Zr3Ni4Bi4 [I-42m] by HSE06 → computed band-gap energy 0.7 eV
Cr1 Ni3 Pt4 [I4/mmm, tetragonal] by r2SCAN → computed band-gap energy 0.0 eV
Cs3 Nb2 O8 Pm1 [P3̄m1, trigonal] by HSE06 (remark: 4f levels left out) → computed band-gap energy 5.9 eV
Ba4 Mn1 N4 [P1̄, triclinic] by HSE06 → computed band-gap energy 0.5 eV
Cl6 Li1 Rb1 Ti1 [P312, trigonal] by HSE06 → computed band-gap energy 3.7 eV
Ni14 Si1 Ti1 [P4/mmm, tetragonal] by HSE06 → computed band-gap energy 0.0 eV
ordered ZnSe₀.₈S₀.₂ [P3m1, trigonal] by HSE06 → computed band-gap energy 2.5 eV [observed: ZnSe0.8S0.2 (P63mc): band gap 2.84 eV (nanostructure, UV-vis absorption edge)]
Rb3Tl2PaS6 [C2/m] by HSE06 → computed band-gap energy 0.0 eV